DFT results

Sc2Ag3 (I4/mmm), pressure: 5 GPa by r²SCAN (remark: without LO-TO splitting) → maximum zone-center phonon frequency (no LO-TO splitting) 245 1/cm
PdNiSn (P4_2/mmc) by PET-OMat-S (machine-learned potential) (remark: without LO-TO splitting) → maximum zone-center phonon frequency (no LO-TO splitting) 262 1/cm
PdAg (P-6m2) by PET-OMAD-S (machine-learned potential) (remark: without LO-TO splitting) → maximum zone-center phonon frequency (no LO-TO splitting) 204 1/cm
magnesium germanium phosphide (MgGeP2) (P-4m2) by PET-OMat-S (machine-learned potential) (remark: without LO-TO splitting) → maximum zone-center phonon frequency (no LO-TO splitting) 371 1/cm
indium arsenate (InAsO4) (Cmmm) by PET-OMAD-S (machine-learned potential) (remark: without LO-TO splitting) → maximum zone-center phonon frequency (no LO-TO splitting) 758 1/cm
hexagonal diamond silicon (P6_3/mmc), (11-20) plane strained biaxially by +1% by HSE (remark: without LO-TO splitting) → maximum zone-center phonon frequency (no LO-TO splitting) 518 1/cm [lab value: unstrained Si (4-layer polytype, P63/mmc): highest zone-centre phonon = 516 cm⁻¹ (powder, Raman at room temperature)]
In4AlP5 (I-4m2) by MACE-MPA-0+D3(BJ) (machine-learned potential) (remark: without LO-TO splitting) → maximum zone-center phonon frequency (no LO-TO splitting) 401 1/cm
InSi2 (R-3m) by HSE (remark: without LO-TO splitting) → maximum zone-center phonon frequency (no LO-TO splitting) 459 1/cm
CsH2As (C2) by GGA-PBEsol (remark: without LO-TO splitting) → maximum zone-center phonon frequency (no LO-TO splitting) 1921 1/cm
SnBrI3 (P2_1), pressure: 2 GPa by HSE06+D3(BJ) (remark: doubtful; without LO-TO splitting) → maximum zone-center phonon frequency (no LO-TO splitting) 270 1/cm
ScInN2 (R-3m), at 8 GPa by GGA-PBEsol (remark: without LO-TO splitting) → maximum zone-center phonon frequency (no LO-TO splitting) 611 1/cm
Zr4LiCu (Cmmm) by HSE (remark: without LO-TO splitting) → maximum zone-center phonon frequency (no LO-TO splitting) 414 1/cm
CsGaGeSeS3 (P1) by GGA-PBEsol (remark: without LO-TO splitting) → maximum zone-center phonon frequency (no LO-TO splitting) 373 1/cm
Pd2PtAl (P4/mmm) by PET-OMAD-S (machine-learned potential) (remark: without LO-TO splitting) → maximum zone-center phonon frequency (no LO-TO splitting) 335 1/cm
gamma′-TiNi3 by HSE (remark: without LO-TO splitting) → maximum zone-center phonon frequency (no LO-TO splitting) 275 1/cm
BaSnF4 (Amm2) by GGA-PBEsol (remark: without LO-TO splitting) → maximum zone-center phonon frequency (no LO-TO splitting) 336 1/cm [lab value: BaSnF4 (P4/nmm): highest zone-centre phonon = 467 cm⁻¹ (powder, Raman at ambient pressure)]